Cs2Th(NO3)6 (P21/c): calculated and measured properties

Volume: measured: 14.50 Å³/atom (123 K, diffraction) | calculated: DFT-r2SCAN 14.96 Å³/atom